According to r2SCAN, TaTl3S4 (space group I-43m, No. 217) has an electronic permittivity by r2SCAN of 6.11.
According to r2SCAN, YSbSi2As8Te6 (space group P3, No. 143) has an electronic permittivity by r2SCAN of 9.85.
At the r2SCAN level, rock-salt CdS shows an electronic permittivity by r2SCAN of 7.75. As measured, CdS (wurtzite, P63mc) has an electronic permittivity of 5.31.
According to r2SCAN, W13Ta3Rb3S32 (space group P-6, No. 174) has an electronic permittivity by r2SCAN of 7.56.
At the r2SCAN level, YIn3Se6 (space group R3) shows an electronic permittivity by r2SCAN of 9.50.
According to r2SCAN, Al4Cu4TeS7 (space group Pm, No. 6) has an electronic permittivity by r2SCAN of 6.34.
According to r2SCAN, ZnO (space group Immm, No. 71) has an electronic permittivity by r2SCAN of 4.59. Experimentally, ZnO (wurtzite, P63mc) has an electronic permittivity of 3.7 (298 K).
At the r2SCAN level, Ti2Bi2O7 (space group Fd-3m, No. 227) shows an electronic permittivity by r2SCAN of 7.43.
According to r2SCAN, Al3O5H (space group P-1, No. 2) has an electronic permittivity by r2SCAN of 3.00.
At the r2SCAN level, Sb2TeS2 (space group R3m) shows an electronic permittivity by r2SCAN of 20.53.
According to r2SCAN, ScLuN2 (space group R-3m, No. 166) has an electronic permittivity by r2SCAN of 10.76.
At the r2SCAN level, BeBCN3 (space group C2221, No. 20) shows an electronic permittivity by r2SCAN of 4.56.
According to r2SCAN, Tl3CsF4 (space group P4/nmm, No. 129) has an electronic permittivity by r2SCAN of 3.59.
According to r2SCAN, tetragonal SiS2 (space group I-42d, No. 122) has an electronic permittivity by r2SCAN of 4.99.
According to r2SCAN, Ag3Sn5P6 (space group I-43m) has an electronic permittivity by r2SCAN of 15.55.
At the r2SCAN level, CsAgHfSe2S (space group Pnma) shows an electronic permittivity by r2SCAN of 6.58.
According to r2SCAN, Li2BaAl2O2N2 (space group P4/m) has an electronic permittivity by r2SCAN of 4.52.
According to r2SCAN, BaSrO2 (space group R-3m) has an electronic permittivity by r2SCAN of 3.75.
At the r2SCAN level, orthorhombic TaLaO4 shows an electronic permittivity by r2SCAN of 4.69. In the lab, TaLaO4 (monoclinic P21/c) shows an electronic permittivity of 4.63 (ceramic, 300 K, infrared reflectivity fit).
At the r2SCAN level, Pt3Th3Sb4 (space group I-43d, No. 220) shows an electronic permittivity by r2SCAN of 21.95.
According to r2SCAN, N3H12CsSn4F12 (space group P1, No. 1) has an electronic permittivity by r2SCAN of 2.52.
According to r2SCAN, Sn4B2O11 (space group P2/c, No. 13) has an electronic permittivity by r2SCAN of 3.65.
At the r2SCAN level, cotunnite-type SnCl2 (space group Pnma) shows an electronic permittivity by r2SCAN of 4.73.
According to r2SCAN, Ba8Mo8O31(O2) (space group P1) has an electronic permittivity by r2SCAN of 3.39.